Calculated properties

Q: What does r²SCAN give for Sc2FeAl4Sn2 (I4/mmm, tetragonal)?
A: The density of states within about 0.2 eV of the Fermi level is 0.287 states/eV per atom, the shear modulus (Hill average) is 48.87 GPa, the Young's modulus (Hill average) is 124.2 GPa, the elastic constant C11 is 183.2 GPa, the elastic constant C12 is 42.08 GPa and the elastic constant C13 is 44.78 GPa.

Q: What does SG4 give for Pd2NiSiGe2 (P-4m2, tetragonal)?
A: The density of states within about 0.2 eV of the Fermi level is 0.306 states/eV per atom.

Q: What does r²SCAN give for Au4Ag4Sn (I4/mmm, tetragonal)?
A: The lattice constant a is 8.935 Å, the lattice constant c is 4.060 Å, the density is 13.71 g/cm³ and the mean distance to the nearest neighbour is 2.889 Å.

Q: What does r²SCAN give for VNiSi (Pnma, orthorhombic) (under biaxial strain of -3% in the (010) plane)?
A: The lattice constant a is 5.796 Å, the lattice constant b is 3.622 Å, the lattice constant c is 6.679 Å, the density is 6.524 g/cm³, the mean distance to the nearest neighbour is 2.301 Å and the shortest distance from Si to its first shell of neighbours is 2.226 Å.
In experiments on VNiSi (Pnma), a = 5.956 Å (powder, Guinier X-ray diffraction, on the paper's own axes).

Task: estimate the PBEsol+SOC result for Mn2HfZr2S8 (C2/m, monoclinic).
Answer: density of states within about 0.4 eV of the Fermi level 0.235 states/eV per atom, largest spin moment on one atom 4.040 μB and largest orbital moment on one atom, in size 0.006 μB

Task: estimate the r²SCAN result for EuPtAs2 (Cmcm).
Answer: density of states within about 0.2 eV of the Fermi level 0.624 states/eV per atom, spin polarisation near the Fermi level 54.30 % and largest spin moment on one atom 6.462 μB

Q: What does HSE give for Nb8Au (I4/mmm, tetragonal)?
A: The density of states within about 0.2 eV of the Fermi level is 0.717 states/eV per atom.

Task: estimate the r²SCAN result for Sc4PdCu2Ga (R-3m, rhombohedral) (under biaxial strain of +1% in the (11-20) plane).
Answer: volume 17.9 Å³ per atom

Task: estimate the SevenNet-l3i5 (machine-learned potential) result for GaIn3AlN5 (Imm2).
Answer: formation energy -0.30 eV per atom

Task: estimate the MACE-MPA-0 (machine-learned potential) result for V4C2SnPb (P-6m2, hexagonal) (remark: without LO-TO splitting).
Answer: highest zone-center phonon frequency 484 cm⁻¹

Task: estimate the r²SCAN result for Hf8W (I4/mmm, tetragonal).
Answer: density of states within about 0.2 eV of the Fermi level 1.477 states/eV per atom

Q: What does WC give for Cd2MgSSe2 (P-3m1, trigonal)?
A: The onset of strong absorption (10 per μm) is 2.409 eV, the reflectance at 589 nm is 32.16 %, the refractive index at 589 nm is 3.606, the extinction coefficient at 589 nm is 0.211, the refractive index at 193 nm is 1.638 and the extinction coefficient at 193 nm is 1.884.